Simulation summary

- Ru5Pt3 (space group #187), (0001) plane strained biaxially by +2.4%: DFT (r2SCAN) electronic density of states near the Fermi level (within about 0.2 eV) 1.140 states/eV per atom, mean biaxial stress (tension positive) 11.42 GPa
- ordered W0.5Mo0.5 (space group #65), -3.6% biaxial strain parallel to (001), zero out-of-plane strain: MACE-MPA-0 (machine-learned potential) strain-induced change in total energy 116.0 meV per atom, mean biaxial stress (tension positive) -36.49 GPa
- Ta4WN5 (space group #187): DFT (PBEsol) electronic density of states near the Fermi level (within about 0.2 eV) 0.234 states/eV per atom
- Ru2Rh (space group #63), -3% biaxial strain parallel to (100), zero out-of-plane strain: DFT (PBEsol) electronic density of states near the Fermi level (within about 0.2 eV) 0.743 states/eV per atom, strain-induced change in total energy 68.53 meV per atom, mean biaxial stress (tension positive) -29.20 GPa
- PbSiCSn (space group #156): rVV10 density ρ 7.020 g/cm^3, average nearest-neighbor distance ⟨d_NN⟩ 2.372 Å, unit-cell parameter a 3.308 Å, length of lattice vector c 27.41 Å, average distance from the Pb site to its first coordination shell 3.150 Å
- ZrNiSn (space group #216), at the lattice parameters of ZrPtSn: hybrid DFT (HSE06) calculated band gap 0.48 eV; vs expt.: unstrained ZrNiSn (half-Heusler, F-43m): band gap 0.45 eV (single crystal, optical reflectivity with Kramers-Kronig analysis)
- GaAlO3 (space group #161), -2% uniaxial strain parallel to [0001]: DFT (PBE) strain-induced change in total energy 4.088 meV per atom
- SnPt3S2Se6, 2D sheet, uniaxial ε = +0.8% along the shortest lattice translation: DFT (PBE) in-plane strain perpendicular to the loading direction -0.186 %
- Zn2Hg2SeTe3 (space group #8): PET-OMAD-S (machine-learned potential) formation energy from the elements -0.27 eV/atom
- rock-salt ScN (space group #225), +2.4% biaxial strain parallel to (001), zero out-of-plane strain: DFT (PBEsol) lowest Γ-point phonon frequency excluding acoustic modes (imaginary reported as negative) 226.7 cm^-1
- Ag2Mg2CO (space group #160): DFT (PBEsol) formation energy from the elements -0.03 eV/atom
- Bi2Te2Se, 2D sheet, both in-plane lattice constants changed by -0.75%: DFT (r2SCAN) directionally averaged hole effective mass (harmonic mean) 0.340 m0, strain-induced change in total energy 1.030 meV per atom, mean normal membrane stress (tension positive) -0.625 N/m
- TlGaS2 (space group #187): PBE+D3(BJ) (remark: doubtful: the gap is so narrow that the bands may be inverted) conduction-band effective mass 0.08 m0
- ScInGaBN4 (space group #10): DFT (PBEsol) mean B-site bond distance (CN = 6) 2.573 Å
- PbZrSe2Te, 2D sheet: rVV10 (remark: doubtful) workfunction 6.00 eV
- Au3Cu3In2Sn (space group #156): DFT (PBE) atomic volume 19.6 Å³ per atom
- ordered AlAs0.5Sb0.5 (space group #115), -2% uniaxial strain parallel to [110]: GW (G0W0@PBE) calculated lowest direct bandgap 1.158 eV
- TiSi3O8 (space group #12): DFT (r2SCAN) atomic volume 8.4 Å³ per atom
- Cs3YBr6 (space group #225), at a pressure of 3 GPa: PET-OMAD-S+D3(BJ) (machine-learned potential) atomic volume 37.5 Å³ per atom
- YScAl2O6 (space group #121): DFT (r2SCAN) (remark: without LO-TO splitting) highest phonon wavenumber at q = 0 (without LO–TO splitting) 826 cm^-1
- LaNiCoGe2 (space group I-4m2): PET-OMat-S (machine-learned potential) G_H 48.52 GPa, Hill-averaged Young's modulus 125.8 GPa, elastic constant C11 170.1 GPa, elastic constant C12 63.70 GPa, elastic constant C13 80.83 GPa, elastic constant C33 138.2 GPa
- GeC (space group R3m): DFT (PBEsol) atomic volume 11.9 Å³ per atom
- ordered W0.5Mo0.5Si2 (space group #3), +4.5% uniaxial strain parallel to [100]: DFT (PBEsol) strain-induced change in total energy 29.26 meV per atom, uniaxial stress σ (positive in tension) 14.98 GPa
- Ta2MoN3 (space group P-6): PET-OMat-S (machine-learned potential) atomic volume 11.3 Å³ per atom
- PbHfO2S (space group #25), at a pressure of 12 GPa: HSE06@PBE calculated lowest direct bandgap 1.750 eV
- V2CrAu (space group #123): MACE-MPA-0 (machine-learned potential) (remark: doubtful: it relaxed to a cell whose proportions differ from the given one's by over 8%) atomic volume 14.1 Å³ per atom
- SnWSe4 (space group P2/m): rSCAN (remark: doubtful: it includes the strain energy of another functional's geometry) formation energy from the elements -0.31 eV/atom
- SnMoSe2Te2 (space group P-6m2): SCAN electronic density of states near the Fermi level (within about 0.2 eV) 0.288 states/eV per atom
- Sr2HfSnO6 (space group #225), at a pressure of 2 GPa: DFT (PBE) unit-cell parameter a 8.217 Å, density ρ 6.804 g/cm^3, average nearest-neighbor distance ⟨d_NN⟩ 2.222 Å, shortest Sn–X distance (X in the first shell) 2.050 Å, longest Sn–X distance (X = first-shell neighbor) 2.050 Å, dilatation ΔV/V -1.270 %
- W2Nb2Se7Te (space group #6): DFT (LDA) electronic density of states near the Fermi level (within about 0.4 eV) 0.465 states/eV per atom
- ordered FeSe0.25Te0.75 (space group #99), -4.5% uniaxial strain parallel to [100]: PBE+D3(BJ) atomic volume 19.4 Å³ per atom
- ScInO3 (space group R3c), -1.5% biaxial strain in the (10-10) plane: DFT (PBEsol) directionally averaged hole effective mass (harmonic mean) 1.918 m0, strain-induced change in total energy 4.655 meV per atom, mean biaxial stress (tension positive) -3.818 GPa